DFT results

AgB (silver boride) [I4/mmm] was studied in DFT-r2SCAN (remark: without LO-TO splitting), where its top zone-centre optical mode equals 994 cm^-1.

Cs2KAlCl6 [Fm-3m] was studied in DFT-r2SCAN (remark: without LO-TO splitting), where its top zone-centre optical mode equals 338 cm^-1.

Within DFT-r2SCAN, La2PtCu [Amm2] (-1.2% biaxial strain in the (100) plane) (remark: without LO-TO splitting) is found to have a top zone-centre optical mode of 132 cm^-1.

r-BN (under 3 GPa pressure) was studied in rev-vdW-DF2 (remark: without LO-TO splitting), where its top zone-centre optical mode equals 1355 cm^-1. In the lab, BN (rhombohedral, ABC stacking, R3m) at ambient pressure shows a highest zone-centre phonon of 1366 cm⁻¹ (powder, Raman spectroscopy).